DFT results

PbSnTa2S4 (space group Cm), spin-restricted by r2SCAN+rVV10 => density 7.92 g/cm³, cohesive energy 5.37 eV/atom, states at Fermi level 0.447 per eV per atom
Cr2ZrTe4 (space group P31m) by r2SCAN+rVV10 => bulk modulus 50 GPa
ZrTe2 (space group P63mc) by r2SCAN+rVV10 => density 6.06 g/cm³, energy above competing phases 9 meV/atom, cohesive energy 4.71 eV/atom, states at Fermi level 0.22 per eV per atom [measured: ZrTe2 (P-3m1): density = 6.38 g/cm³, cohesive energy = 4.58 eV per atom (heats of formation)]
CuAlGeSiP4 (space group Pc) by DFT-r2SCAN => bulk modulus 96 GPa
Fe6Sb6O17 (space group P-4) by r2SCAN+U => shear modulus 21 GPa, Young's modulus 57 GPa
Tl2SiF6 (space group Fm-3m) by DFT-r2SCAN => volume 16.7 Å³/atom
alpha-Mn2SiO4 by r2SCAN+U => shear modulus 53 GPa, Young's modulus 140 GPa [measured: shear modulus = 54.6 GPa (olivine, single crystal, 298 K, Hill average of single-crystal constants, resonance)]
ZnIn11N12 (space group P31m), (11-21) surface by DFT-r2SCAN => surface energy 1.66 J/m2
Li5Au4 (space group P-3m1) by DFT (LDA) => bulk modulus 68 GPa
Cd3AsCl3 (space group Pnma) by r2SCAN+rVV10 => formation energy -0.96 eV/atom
TaP (space group P63/mmc) by DFT-r2SCAN => bulk modulus 210 GPa [measured: TaP (I41md): bulk modulus = 225 GPa (synchrotron XRD in a diamond anvil cell)]
SnGe9 (space group P21), start: HSE06 by GW (G0W0@HSE06) => computed band gap 0.42 eV [measured: Ge0.9Sn0.1 (alloy, Fd-3m): smallest direct gap = 0.53 eV (film, 59 nm, 82 K, photovoltage spectroscopy)]
PbMgAl2Mo3O11 (space group P63mc) by DFT-r2SCAN => formation energy -2.46 eV/atom
CsTaSiS5 (space group P-1) by HSEsol => magnetic moment 0.00 μB/atom
PrC12Br2 (space group Fmmm) by r2SCAN+rVV10 => shear modulus 62 GPa, Young's modulus 153 GPa
Y4O4TeF2 (space group R-3m) by DFT-r2SCAN => shear modulus 65 GPa, Young's modulus 167 GPa
InIr3Te2S3 (space group P212121), (011) surface by r2SCAN+rVV10 => work function 4.62 eV
La2AlP3 (space group Pnma) by DFT-r2SCAN => density 4.66 g/cm³, energy above competing phases 40 meV/atom, cohesive energy 5.03 eV/atom
Al4CO4 (space group P21) by DFT-HSE06 => computed band gap 3.68 eV
LaOI (space group I4/mmm) by DFT-r2SCAN => volume 31.1 Å³/atom [measured: LaOI (P4/nmm): volume = 26.12 Å³/atom (diffraction)]
SrSO4 (space group P21/c) by DFT-HSE06 => formation energy -2.31 eV/atom [measured: SrSO4 (celestite, Pnma): formation enthalpy = -2.496 eV/atom (298 K)]
HfRh6Ga5 (space group Cmmm) by DFT-r2SCAN => bulk modulus 209 GPa
Ta4SbSe2 (space group I4/mmm), (001) surface by r2SCAN+D4 => surface energy 0.20 J/m2
RhSF (space group P42/mmc) by DFT-r2SCAN => density 5.89 g/cm³, energy above competing phases 147 meV/atom, cohesive energy 4.16 eV/atom, states at Fermi level 0.06 per eV per atom